| crystal | symmetry | method | result | observed |
|---|---|---|---|---|
| ilmenite-type ZnSnO3 | R-3 | DFT-PBE | lattice constant a 5.378 Å; lattice constant c 14.29 Å | a = 5.284, c = 14.091 Å (powder, X-ray diffraction) |
| B2CTe | R3m, No. 160 | rev-vdW-DF2 | formation energy 0.75 eV per atom | - |